Simulation summary

HSE03 predicts that PdPtF8 (space group C2, #5) has a computed band gap of 1.7 eV.
DFT (PBEsol) predicts that Ta2SnMnO8 (space group C2/m, #12) (FM ordering) has a computed band gap of 0.8 eV.
GW (G0W0@PBE) gives AlGa2ScO6 (space group R3, #146) (-3% equibiaxial strain in (0001)) a computed band gap of 6.7 eV.
WC predicts that an ultrathin sheet of GeSSe (under an in-plane biaxial strain of +1%) has a computed band gap of 0.2 eV.
HSE06@PBE predicts that cubic perovskite strontium zirconium oxide (under an applied pressure of 7.5 GPa) has a computed band gap of 5.3 eV.
HSE06@PBE gives hafnium dioxide (space group Pca2_1, #29) a computed band gap of 6.2 eV. Experiment gives HfO2 (phase not stated) a band gap of 5.65 eV (300 K).
DFT (LDA) predicts that ZrTi3O8 (space group P1) (+1% biaxial strain in the (001) plane) has a computed band gap of 2.2 eV.
HSE06@PBE gives Cd6S3Se2Te (space group Cm, #8) ([001] axis strained uniaxially by -1.5%) a computed band gap of 1.3 eV.
DFT (PBE) predicts that HfAl2SrO6 (space group R32, #155) has a computed band gap of 3.8 eV.
DFT (LDA) gives Zr2SeTe3 (space group P3m1) (+2.4% uniaxial strain along [1-100]) a computed band gap of 0.0 eV.
DFT (PBE) predicts that alpha-trisilicon tetranitride (-1.2% equibiaxial strain in (0001)) has a computed band gap of 4.9 eV. In the lab, unstrained Si3N4 (P31c) shows an optical gap of 5.6 eV (powder, diffuse reflectance edge).
DFT (PBEsol) gives TiWO5 (space group Pmn21) a computed band gap of 0.7 eV.
DFT (PBE) predicts that AlFeBi2O6 (space group Amm2, #38) (remark: not the ground state) has a computed band gap of 0.0 eV.
DFT (PBEsol) gives Zn3Hg3OTe5 (space group P3m1, #156) a computed band gap of 0.0 eV.
AM05 gives Rh2FeCuF12 (space group P-1, #2) a computed band gap of 0.0 eV.
PBE0@PBE gives W2Mo2S3Te5 (space group Pm) (-1.2% biaxial strain in the (001) plane) a computed band gap of 1.5 eV.